Calculated properties

tetragonal BaMnBiF in P4/nmm was studied in r2SCAN+rVV10, where its Bader partial charge averaged over Ba sites equals 1.54 e, its Bader partial charge averaged over Mn sites equals 0.62 e, its Bader partial charge averaged over Bi sites equals -1.29 e and its Bader partial charge averaged over F sites equals -0.87 e. Within r²SCAN, tetragonal BaRhPtIn2 in P4/nmm is found to have a bulk modulus K of 82 GPa. LaMnAs2 in I4/mmm was studied in r²SCAN, where its magnitude of the Mn quadrupole coupling constant equals 5.84 MHz and its highest Mn NQR frequency equals 1.75 MHz. monoclinic YAg2BiS4 in P2/m was studied in r²SCAN, where its shear elastic modulus equals 17.4 GPa, its Young modulus equals 48.1 GPa, its negative ratio of transverse to axial strain equals 0.38, its crystallographic density Dx equals 6.09 g/cm³, its B equals 66.0 GPa and its AU equals 2.4. Within r2SCAN shifted to the HSE06 gap, triclinic La5Y11O24 in P1 is found to have a n(0) of 1.91, an electronic dielectric constant of 3.65, an optical constant n at 589 nm of 1.94, a birefringence in the long-wavelength limit of 0.005, an optical anisotropy Δn (589 nm) of 0.006 and an Abbe number Vd of 41. tetragonal Sc10Ge4N3 in I4/mmm was studied in r²SCAN, where its CIE L* equals 69, its CIE 1976 a* coordinate equals -1, its CIELAB b* (+ yellow, − blue) equals -1 and its CIELAB chroma C* equals 1. tetragonal LaIrGa2Al4 in P4/mmm was studied in r²SCAN, where its C11 equals 192 GPa, its C12 equals 53.0 GPa, its C13 equals 63.5 GPa, its C33 equals 173 GPa, its C44 equals 67.9 GPa and its C66 equals 57.7 GPa. MgNiO2 in I41/amd was studied in r2SCAN+U, where its magnitude of the Ni quadrupole coupling constant equals 0.828 MHz, its highest Ni NQR frequency equals 0.414 MHz, its O-site Vzz equals 3.80 ×10²¹ V/m², its oxygen electric field gradient (EFG) asymmetry parameter equals 0.96, its magnitude of the O quadrupole coupling constant equals 2.35 MHz and its highest O NQR frequency equals 0.626 MHz. Sc5Co2AuIn2 in P4/mbm was studied in r²SCAN, where its maximum sphere-projected spin moment equals 0.72 Bohr magnetons and its min E(other magnetic orders) − min E(altermagnetic orders) equals -4.0 meV per magnetic atom. Within HSE06, orthorhombic TaSbO4 in Cmc2_1 is found to have a computed minimum vertical gap between the valence and conduction bands of 4.18 eV, a computed SOC-corrected band gap of 3.87 eV and a computed minimum direct band gap with spin-orbit coupling of 4.15 eV. In experiments on TaSbO4 (Pna21), the band gap is 3.7 eV (powder, diffuse reflectance). Within r²SCAN, Ca2Ni12Ge7 in P-6 is found to have a Fermi-level density of states of 0.65 per eV per atom. Within r2SCAN+rVV10, hexagonal Cs3AuPo in P6_3/m is found to have an unscreened intraband plasma energy of 2.04 eV, a minimum unscreened ħω_p over polarizations of 0.64 eV, a lowest bulk plasmon energy of 1.67 eV, an above-plasmon transparency window width of 0.60 eV, an absorptance averaged over the solar spectrum in the opaque limit of 75 % and a VLT (10 nm film) of 86 %. trigonal MgZnMo2N4 in P-3m1 was studied in r²SCAN, where its ΔHf equals -0.7 eV per atom. monoclinic LaSc3Te6 in P2_1/m was studied in r2SCAN+rVV10, where its computed minimum direct band gap with spin-orbit coupling equals 0.18 eV. orthorhombic Ca5Ga2P6 in Pbam was studied in r2SCAN shifted to the HSE06 gap, where its computed excess of the optical onset over the energy gap equals 0.68 eV, its E_onset (direct absorption, α = 10/μm) equals 2.52 eV, its optical absorption coefficient for vertical transitions at a wavelength of 589 nm equals 6.5 per μm and its ideal PCE at 0.5 μm absorber thickness (direct transitions only) equals 18.7 %. orthorhombic Sc5Se4S in Immm was studied in r²SCAN, where its reflectance at a wavelength of 450 nm equals 5 %, its reflectance at a wavelength of 550 nm equals 50 %, its reflectance at a wavelength of 633 nm equals 64 % and its reflectance at a wavelength of 650 nm equals 66 %.